Calculated properties

AlO4Ta (space group #119), -1% biaxial strain in the (001) plane / PET-MAD-S 1.6 (machine-learned potential) / mean atomic volume: 11.3 Å³ per atom [measured: unstrained AlO4Ta (C2/m): volume = 11.73 Å³/atom (diffraction)]
O4SiSn (space group #65) / LDA (VWN) / calculated band-gap energy: 2.10 eV
Al8Cu3Pt (space group #5) / DFT-PBE / mean atomic volume: 15.3 Å³ per atom
Mn4SeTe3 (space group #99), on the lattice of Fe4SeTe3 / PBE+D3(BJ) / D(E) averaged from about 0.2 eV below to about 0.2 eV above E_F: 0.761 states/eV per atom / electron spin polarization in an energy window around E_F: 57.86 % / highest spin magnetic moment among all atomic sites: 1.657 μ_B
GeSi5 (space group #12), +2.4% biaxial strain in the (100) plane / PET-OMat-S (machine-learned potential) / mean atomic volume: 21.6 Å³ per atom
GaIn3N4 (space group #215) / DFT (LDA) (remark: doubtful: so small a gap may close between the k-points) / calculated band-gap energy: 0.09 eV
B6Y (space group #221) / DFT-PBE / Hill-averaged Poisson ratio: 0.300 / polycrystalline longitudinal elastic wave velocity v_l: 8.615 km s⁻¹ / transverse elastic wave velocity in the polycrystal: 4.603 km s⁻¹ / Debye characteristic temperature from elastic data: 714.7 K [measured: Debye temperature = 570 K (diffraction, x-ray)]
MoS8W3 (space group #44) / rev-vdW-DF2 (remark: doubtful) / electron effective mass m*: 0.54 m0
CaGa2 (space group #194), +1% biaxial strain in the (0001) plane / optB88-vdW / calculated band-gap energy: 0.00 eV
AsGaMo6 (space group #200) / PET-OMAD-S (machine-learned potential) / compression modulus: 236 GPa
HfO8Si2Sn (space group #3), -1% biaxial strain in the (010) plane / DFT-PBE (remark: doubtful) / hole effective mass m_h* harmonically averaged over directions: 2.658 m0
TiTa7Al2C6 (space group P3m1), -0.5% biaxial strain in the (0001) plane / DFT-PBEsol / mean atomic volume: 12.5 Å³ per atom